Crystal & Symmetry & System & expt. & Method & Remark & Result \\
\hline
Pb$_3$O$_4$ & Pbam & under 9 GPa pressure & - & DFT-r2SCAN & - & electron effective mass 0.52 electron masses \\
Sr$_2$CuN$_2$O$_8$ & C2/m & - & - & AM05 & - & magnetic moment 0.0 μB per atom \\
AuIn$_2$ & Pnma & under biaxial strain of -2% in the (010) plane & unstrained AuIn2 (Fm-3m): volume = 22.91 Å³/atom (diffraction) & DFT-r2SCAN & - & volume 22 Å³ per atom \\
Sn6Ge5Si & P3m1 & -0.8% biaxial strain in the (0001) plane & - & SevenNet-l3i5 (machine-learned potential) & - & energy relative to the unstrained cell 0.827 meV/atom; mean in-plane stress, positive in tension -0.558 GPa \\
MgMnSe$_2$ & P4/mmm & under 10 GPa pressure & - & DFT-r2SCAN & not the ground state & volume 18 Å³ per atom \\
AuAgPd$_2$In & R3m & - & - & MACE-MPA-0 (machine-learned potential) & - & elastic constant C44 28.09 GPa; Poisson's ratio (Hill average) 0.389; longitudinal speed of sound in a polycrystal 3.358 km/s; transverse speed of sound in a polycrystal 1.433 km/s; elastic Debye temperature 184.6 K \\
C$_{30}$H$_{18}$ & P2$_1$/c & under 2 GPa pressure & - & MS1 & - & electron effective mass 1.84 electron masses \\
CaAu$_4$Hg$_2$ & I4/mmm & - & - & WC & - & density of states within about 0.2 eV of the Fermi level 0.269 states/eV per atom \\
Bi$_2$AsSeCl & I$\bar{4}$m2 & - & - & PET-OMat-S (machine-learned potential) & - & volume 28 Å³ per atom \\
LaZn5 & F-43m & - & - & DFT-r2SCAN & - & density 6.994 g/cm³; mean distance to the nearest neighbour 2.843 Å; lattice constant a 7.619 Å; mean distance from the Zn site to its first shell of neighbours 2.894 Å \\
PbSnGePAs & P1 & constrained to the CdSnGePAs lattice & - & DFT-HSE06 & - & calculated band gap 0.0 eV \\
B2 FeAl & - & under +3% shear between [001] and [110] & - & DFT-PBEsol & - & mean distance to the nearest neighbour 2.430 Å; shortest distance from Al to its first shell of neighbours 2.430 Å; longest distance from Al to its first shell of neighbours 2.499 Å \\
ordered GeSe$_{0.5}$Te$_{0.5}$ & - & freestanding sheet, strained +1.5% along both in-plane axes & - & vdW-DF-cx & - & energy relative to the unstrained cell 3.152 meV/atom; mean in-plane stress, positive in tension 0.767 N/m \\
coesite (SiO$_2$) & C2/c & - & SiO2 (amorphous): electron mass = 0.5 m_e (film, tunnelling effective mass, thermally grown thin oxide, Fowler-Nordheim tunnelling) & DFT-PBEsol & - & electron effective mass 0.47 electron masses \\
HfPtS$_3$Te & P3m1 & - & - & r²SCAN+rVV10 & - & density 7.215 g/cm³; mean distance to the nearest neighbour 2.530 Å; lattice constant a 3.696 Å; lattice constant c 11.62 Å; mean distance from the Hf site to its 6 nearest neighbours 2.554 Å \\
1T-SiTe$_2$ & - & ε_[1$\bar{1}$00] = -1.2%, uniaxial & - & HSE06+D3(BJ) & - & volume 25 Å³ per atom \\